First-principles data

- PtPdSi (F-43m): PET-OMat-S (machine-learned potential) Voigt–Reuss–Hill shear modulus 34.65 GPa, E_Hill 97.43 GPa, elastic tensor component C11 224.3 GPa, elastic tensor component C12 136.5 GPa, elastic tensor component C13 155.4 GPa, elastic tensor component C33 208.5 GPa
- ordered Mg0.8Cd0.2Se (#160): PET-MAD-S 1.6 (machine-learned potential) Voigt–Reuss–Hill shear modulus 17.32 GPa, E_Hill 46.35 GPa, elastic tensor component C11 75.89 GPa, elastic tensor component C12 36.15 GPa, elastic tensor component C13 31.18 GPa, elastic tensor component C33 80.69 GPa
- Sc5AlN6 (P2/m): PET-OMat-S+D3(BJ) (machine-learned potential) Voigt–Reuss–Hill shear modulus 155.6 GPa, E_Hill 375.3 GPa, Poisson's ratio from the Hill-averaged bulk and shear moduli 0.206, speed of sound (longitudinal, polycrystalline) 9.870 km/s, transverse sound velocity v_t of the polycrystalline aggregate 6.006 km/s, elastic-constant Debye temperature T_D 894.4 K
- HfSnSiGeO8 (#119): MACE-MPA-0 (machine-learned potential) Voigt–Reuss–Hill shear modulus 75.65 GPa, E_Hill 201.3 GPa, elastic tensor component C11 349.1 GPa, elastic tensor component C12 75.02 GPa, elastic tensor component C13 137.4 GPa, elastic tensor component C33 402.6 GPa
- palladium (Pd) (#225): PET-MAD-S 1.6 (machine-learned potential) Voigt–Reuss–Hill shear modulus 39.28 GPa, E_Hill 109.6 GPa, elastic tensor component C11 199.1 GPa, elastic tensor component C12 161.7 GPa, elastic tensor component C44 64.26 GPa; vs expt.: shear modulus = 43 GPa (polycrystal), Young's modulus = 123 GPa (fcc), C11 = 227.1 GPa (single crystal, 300 K), C12 = 176 GPa (cubic, single crystal), C44 = 71.73 GPa (single crystal, 300 K)
- TiNb2CN2 (#164): MACE-MPA-0 (machine-learned potential) Voigt–Reuss–Hill shear modulus 136.4 GPa, E_Hill 354.7 GPa, elastic tensor component C11 462.7 GPa, elastic tensor component C12 208.9 GPa, elastic tensor component C13 219.1 GPa, elastic tensor component C33 449.4 GPa
- Ti2PtNiSi2 (#26): PET-OMat-S+D3(BJ) (machine-learned potential) Voigt–Reuss–Hill shear modulus 101.6 GPa, E_Hill 259.2 GPa, Poisson's ratio from the Hill-averaged bulk and shear moduli 0.276, speed of sound (longitudinal, polycrystalline) 6.297 km/s, transverse sound velocity v_t of the polycrystalline aggregate 3.502 km/s, elastic-constant Debye temperature T_D 487.0 K
- YSc2N3 (#71): MACE-MPA-0+D3(BJ) (machine-learned potential) Voigt–Reuss–Hill shear modulus 147.8 GPa, E_Hill 350.2 GPa, Poisson's ratio from the Hill-averaged bulk and shear moduli 0.184, speed of sound (longitudinal, polycrystalline) 8.800 km/s, transverse sound velocity v_t of the polycrystalline aggregate 5.474 km/s, elastic-constant Debye temperature T_D 776.3 K